Simulation summary

Q: What does DFT-HSE06 give for Ba2Cd3AuGe4 in No. 21?
A: The formation energy per atom is -0.4 eV atom⁻¹.

Task: estimate the DFT-PBEsol result for AgAuAl2 in P4mm.
Answer: DOS near EF (about ±0.4 eV) 0.267 states/eV per atom and ω_max(Γ) of the simulation cell 317.2 cm⁻¹

Q: What does DFT-PBEsol give for TbFe2B2 in No. 139?
A: The DOS near EF (about ±0.2 eV) is 1.679 states/eV per atom, the spin polarization near the Fermi level is -70.22 % and the highest spin moment of any atom is 5.978 μB.

Task: estimate the r²SCAN+D3(BJ) result for Cs2RbKH4 in No. 65.
Answer: average volume per atom 28 A^3/atom

Task: estimate the PET-OMAD-S (machine-learned potential) result for HfZrCTe in No. 187.
Answer: lowest optical phonon frequency at Γ (imaginary shown as negative) 72.75 cm⁻¹

Task: estimate the mBEEF result for NiRu in No. 221 (on the lattice of NiMn).
Answer: DOS near EF (about ±0.2 eV) 1.067 states/eV per atom, Fermi-surface average of vF 4.807 10⁵ m/s and highest spin moment of any atom 0.000 μB

Q: What does HSE06+D3 give for HfSnSSe3 in P3m1 (at 1 GPa)?
A: The computed direct gap Eg,dir is 2.071 eV.

Q: What does DFT-PBEsol give for CsYIn2Br3Cl3 in P1?
A: The average electron effective mass is 0.87 m₀.

Task: estimate the DFT-r2SCAN result for AgCu2SbS4 in No. 121 (remark: without LO-TO splitting).
Answer: maximum zone-center phonon frequency (no LO-TO splitting) 328 cm⁻¹

Task: estimate the DFT-r2SCAN result for tetragonal PTO (+3.6% shear strain between [100] and [001]).
Answer: ⟨dNN⟩ 1.983 angstrom, shortest bond length from O to its first coordination sphere 1.762 angstrom and longest O bond length in the first coordination shell 2.013 angstrom

Q: What does HISS give for Ca3Cd2 in No. 71?
A: The computed energy gap is 0.0 eV.

Task: estimate the DFT-PBEsol result for In7AlP8 in No. 160.
Answer: mh* (harmonic average over directions) 0.159 m₀, polycrystalline shear modulus in the Voigt-Reuss-Hill approximation 33.48 GPa, E_VRH 86.43 GPa, elastic stiffness constant C11 120.3 GPa and elastic stiffness constant C12 46.55 GPa

Task: estimate the r²SCAN+D3(BJ)-ATM result for iridium sesquioxide (Ir2O3) in No. 167.
Answer: mh* (harmonic average over directions) 4.732 m₀

Q: What does r²SCAN+SOC give for Na2InPS4 in No. 121 (remark: doubtful)?
A: The average electron effective mass is 0.59 m₀.

Task: estimate the r²SCAN+D3(BJ) result for In2Sc3P3N2 in No. 12.
Answer: DOS near EF (about ±0.4 eV) 0.140 states/eV per atom

Task: estimate the DFT (LDA) result for ScZn2SbSO5 in P1 (remark: doubtful: it includes the strain energy of another functional's geometry).
Answer: mixing energy relative to ScZn2SbO6 and ScZn2SbS6 in the R3 structure 61.79 meV atom⁻¹

Task: estimate the PET-OMat-S (machine-learned potential) result for SrPdTe in F-43m (on the lattice of CaPdTe) (remark: without LO-TO splitting).
Answer: maximum zone-center phonon frequency (no LO-TO splitting) 165 cm⁻¹

Task: estimate the mBEEF result for Ba2Ca2SbTe2Cl in No. 139.
Answer: computed energy gap 1.3 eV

Task: estimate the DFT-HSE06 result for VTi2SiC4 in P3m1 (on the lattice of WTi2SiC4).
Answer: DOS near EF (about ±0.2 eV) 0.240 states/eV per atom

Q: What does PBEsol on HSE06 bands+SOC give for In4NP3 in No. 115?
A: The directionally averaged electron mobility at 300 K is 5240 cm2/V·s, the basal-plane component of the electron mobility tensor at 300 K is 5240 cm2/V·s, the mobility of electrons parallel to the c axis at T = 300 K is 5239 cm2/V·s, the orientation-averaged mobility of holes at 300 K is 156.0 cm2/V·s, the μh,ab (300 K) is 180.5 cm2/V·s and the c-axis hole mobility at 300 K is 106.9 cm2/V·s.

Task: estimate the DFT-r2SCAN result for MgZnGa4O8 in F-43m.
Answer: average volume per atom 10 A^3/atom

Task: estimate the PET-OMat-S (machine-learned potential) result for Pt2B in No. 194 (+3.38% shear strain between [0001] and [11-20]).
Answer: total energy per atom referenced to zero strain 0.662 meV atom⁻¹ and shear stress 0.452 GPa

Q: What does optB86b-vdW give for Nb5Mo3 in P4/mmm?
A: The average volume per atom is 17 A^3/atom.

Q: What does DFT-HSE06 give for PdCu in No. 12?
A: The DOS near EF (about ±0.2 eV) is 0.227 states/eV per atom and the Fermi-surface average of vF is 8.763 10⁵ m/s.

Task: estimate the SevenNet-l3i5 (machine-learned potential) result for ScInAl2O6 in P-3m1.
Answer: average volume per atom 11 A^3/atom

Task: estimate the DFT-r2SCAN result for Y2In in No. 194 (-1.2% uniaxial strain along [1-100]).
Answer: a 5.354 angstrom, c-axis length 6.785 angstrom, D_calc 5.716 g/cm³, ⟨dNN⟩ 3.193 angstrom, shortest bond length from Y to its first coordination sphere 3.093 angstrom and longest Y bond length in the first coordination shell 3.564 angstrom
When unstrained Y2In (P63/mmc) is measured, a = 5.36, c = 6.765 Å (powder).

Task: estimate the DFT-PBEsol result for MgAg2TiS4 in I-42m.
Answer: static εr 11

Q: What does DFT (LDA) give for InGeTe in No. 166 (on the lattice of InSnTe)?
A: The DOS near EF (about ±0.2 eV) is 0.077 states/eV per atom.

Q: What does DFT-HSE06 give for Ti3InN in No. 47 (on the lattice of Zr3InN)?
A: The computed energy gap is 0.0 eV.

Task: estimate the DFT-r2SCAN result for Nb2CuCS2 in No. 156 (at 7.5 GPa).
Answer: DOS near EF (about ±0.2 eV) 0.245 states/eV per atom

Task: estimate the DFT-PBEsol result for BaAgSO in Pmmm.
Answer: average volume per atom 21 A^3/atom

Q: What does DFT-PBEsol give for Ta2Nb2AsSb3 in Pmm2?
A: The lowest optical phonon frequency at Γ (imaginary shown as negative) is 51.06 cm⁻¹.